First-principles data

formula & symmetry & functional & result & experimental value \\
\hline
ZnNiMg2 & Fm-3m, no. 225 & MS2 & calculated Eg 0.00 eV & - \\
Pd2Si & Fm-3m & PBEsol & density of states N(E) averaged over approximately EF ± 0.2 eV 0.579 states/eV per atom; mean carrier speed at the Fermi energy 5.594 10⁵ m/s; Drude ħω_p (rms average over x, y and z) 6.755 eV; (ρλ)_avg over directions 8.081 10⁻¹⁶ Ω m² & Pd2Si (P-62m): plasma energy 2.8 eV (Drude fit to optical constants) \\